First-principles data

## Ga4As3Bi [#25], -1.5% biaxial strain in the (001) plane
r2SCAN meta-GGA results
lattice constant a: 4.058 Å
lattice constant b: 8.136 Å
lattice constant c: 5.911 Å
density: 6.063 g/cm³
mean distance to the nearest neighbour: 2.479 Å
shortest distance from As to its first shell of neighbours: 2.436 Å

## Janus SnSSe [#156]
PBE+D3(BJ) results
lattice constant a: 3.748 Å
lattice constant c: 5.897 Å
density: 5.316 g/cm³
mean distance to the nearest neighbour: 2.640 Å

## Co3Cu [I4/mmm], -1.6% biaxial strain in the (110) plane
DFT (PBEsol) results
lattice constant a: 3.503 Å
lattice constant c: 6.879 Å
density: 9.463 g/cm³
mean distance to the nearest neighbour: 2.439 Å
shortest distance from Co to its first shell of neighbours: 2.439 Å
longest distance from Co to its first shell of neighbours: 2.514 Å

## In2GaAlO6 [P-6m2], +1% uniaxial strain along [0001]
DFT (PBE) results
lattice constant a: 3.315 Å
lattice constant c: 12.23 Å
density: 6.029 g/cm³
mean distance to the nearest neighbour: 1.990 Å
shortest distance from In to its first shell of neighbours: 2.205 Å
longest distance from In to its first shell of neighbours: 2.205 Å

## GaIn3N4 [#6]
DFT (PBE) results
lattice constant a: 5.662 Å
lattice constant b: 3.485 Å
lattice constant c: 6.069 Å
density: 6.520 g/cm³
mean distance to the nearest neighbour: 2.077 Å
β of the conventional cell: 90.07 °

## Si2CO6 [#5], -1.2% uniaxial strain along [010]
DFT-LDA results
lattice constant a: 7.484 Å
lattice constant b: 4.744 Å
lattice constant c: 5.067 Å
density: 3.031 g/cm³
mean distance to the nearest neighbour: 1.478 Å
shortest distance from Si to its first shell of neighbours: 1.603 Å

## MoTiN2 [#174]
DFT (PBEsol) results
lattice constant a: 5.060 Å
lattice constant c: 5.530 Å
density: 6.982 g/cm³
mean distance to the nearest neighbour: 2.007 Å
shortest distance from Mo to its first shell of neighbours: 1.966 Å
longest distance from Mo to its first shell of neighbours: 2.093 Å

## TiSrSi2 [#26], at 8 GPa
DFT (PBEsol) results
lattice constant a: 3.637 Å
lattice constant b: 5.945 Å
lattice constant c: 7.048 Å
density: 4.176 g/cm³
mean distance to the nearest neighbour: 2.539 Å
shortest distance from Si to its first shell of neighbours: 2.346 Å

## α-GeSe [#62]
rev-vdW-DF2 results
lattice constant a: 11.07 Å
lattice constant b: 3.898 Å
lattice constant c: 4.372 Å
density: 5.336 g/cm³
mean distance to the nearest neighbour: 2.584 Å
shortest distance from Ge to its first shell of neighbours: 2.584 Å
expt.: a = 10.833, b = 3.836, c = 4.395 Å (orthorhombic alpha-GeSe, single crystal, 250.7 K, Pnma setting, single-crystal XRD, on the paper's own axes), density = 5.6 g/cm³

## SrC2N2Se2 [#15], -3.6% uniaxial strain along [001]
DFT (PBEsol) results
lattice constant a: 10.43 Å
lattice constant b: 6.765 Å
lattice constant c: 7.822 Å
density: 3.581 g/cm³
mean distance to the nearest neighbour: 1.560 Å
shortest distance from C to its first shell of neighbours: 1.188 Å

## GeSiO4 [P-3m1]
DFT (PBEsol) results
lattice constant a: 5.412 Å
lattice constant c: 8.943 Å
density: 2.412 g/cm³
mean distance to the nearest neighbour: 1.652 Å

## SnAgCoSb [#31]
DFT (PBE) results
lattice constant a: 3.260 Å
lattice constant b: 8.746 Å
lattice constant c: 5.547 Å
density: 8.554 g/cm³
mean distance to the nearest neighbour: 2.655 Å